crystal; space group; system; theory; remark; result; lab value
1T-NbTe₂; -; uniaxially strained by +2.25% along [11-20]; HSE06+D3(BJ); -; atomic volume 24.2 Å3/atom; unstrained NbTe2 (C2/m): volume 26.20 Å³/atom (diffraction)
SSeZr; P2₁/m, #11; -1.5% equibiaxial strain in (100); optPBE-vdW; without LO-TO splitting; maximum zone-center phonon frequency (no LO-TO splitting) 311 cm-1; -
C₂CoSc; Amm2, #38; fixed YCoC₂ cell; HSE; -; "electronic density of states near the Fermi level (within about 0.2 eV) 0.224 states/eV per atom; average band velocity magnitude at E_F 4.389 10⁵ m/s"; -
BI3; P63/m; -; HSE06+D3; -; computed E_g^dir 4.037 eV; -
LiNiScSi; F-43m, #216; -; PET-OMat-S (machine-learned potential); -; atomic volume 13.2 Å3/atom; -
BaBi; C2/m, #12; -; PET-OMAD-S (machine-learned potential); -; ΔH_f -0.84 eV atom⁻¹; -
TiVZn₄; F-43m, #216; -; MACE-MPA-0 (machine-learned potential); "not the ground state; without LO-TO splitting"; maximum zone-center phonon frequency (no LO-TO splitting) 319 cm-1; -
GeSiSn₂; Pmm2, #25; -; DFT-LDA; -; "transverse elastic wave velocity in the polycrystal 2.689 km s⁻¹; Θ_D (elastic) 298.0 K"; -
MgSc2GeO6; P-3m1; -0.8% biaxial strain in the (0001) plane; r²SCAN; -; "strain energy E_s 1.003 meV/atom; ⟨σ_∥⟩ (tension positive) -1.719 GPa"; -
As₃BGaIn; Cm, #8; -; PET-MAD-S 1.6 (machine-learned potential); -; "lowest zone-center optical phonon frequency (negative if imaginary) 68.82 cm-1; κ_l,avg (300 K) 20.12 W m-1 K-1; κ_l,avg (300 K, no isotope scattering) 20.33 W m-1 K-1"; -
Al₂Ni; Fm-3m, #225; -; GW (G0W0@PBE); -; computed energy gap 0.00 eV; -
BeHgS₂Se₂Zn₂; P2, #3; -; DFT-LDA; -; atomic volume 20.2 Å3/atom; -
CdHg3O4; Pm-3m; -; r²SCAN; -; computed energy gap 0.00 eV; -
WNi4; I4/m; -2.4% uniaxial strain along [110]; MEAM (force field); without LO-TO splitting; maximum zone-center phonon frequency (no LO-TO splitting) 319 cm-1; -
MgYCu2; P63/mmc; -; AM05+SOC; -; electronic density of states near the Fermi level (within about 0.2 eV) 0.761 states/eV per atom; -
MoSe₂Te₆W₃; P3m1, #156; uniaxially strained by +1.2% along [1-100]; rVV10; -; computed E_g^dir 0.276 eV; -
CaGa₂N₂P₂Si; Fmm2, #42; -; r²SCAN; -; "density ρ 3.840 g cm⁻³; average nearest-neighbour interatomic distance 2.042 Å; lattice parameter a 7.163 Å; lattice constant b 7.717 Å; unit cell dimension c 9.312 Å; mean nearest-neighbor distance d_NN(N) 1.754 Å"; -
C₅Si₄Ti; R3m, #160; -; GGA-PBEsol; doubtful; lattice thermal conductivity κ_L along c at room temperature 35.24 W m-1 K-1; -
MgSe₂Zn; R3m, #160; -; revTPSS; -; m_e* 0.14 m_e; -
post-perovskite MgO₃Si; -; uniaxially strained by +2% along [010]; r²SCAN+D4; -; atomic volume 8.2 Å3/atom; unstrained MgO3Si (Pbca): volume 10.43 Å³/atom (diffraction)
As₃In₅P₂; I-4m2, #119; -; MACE-MPA-0 (machine-learned potential); without LO-TO splitting; maximum zone-center phonon frequency (no LO-TO splitting) 307 cm-1; -
Br₂Cl₄InRbSn; C2, #5; -; GGA-PBEsol; -; "mean electronic dielectric constant ε_∞ 3.257; n_avg (long-wavelength limit, mean over directions) 1.805"; -
InScTe₂; P6₃/mmc, #194; -; SCAN; -; electronic density of states near the Fermi level (within about 0.2 eV) 0.151 states/eV per atom; -
K3TaSeTe3; R3m; +2.4% uniaxial strain along [1-100]; GGA-PBEsol; without LO-TO splitting; maximum zone-center phonon frequency (no LO-TO splitting) 278 cm-1; -